How well do first-principles methods describe C2H14N2O16P4Sc2 (P2/c)?

### Volume
| source | value | notes |
|---|---|---|
| r²SCAN+rVV10 | 9.13 Å³/atom | calculated |
| measured | 9.23 Å³/atom | 173 K, diffraction |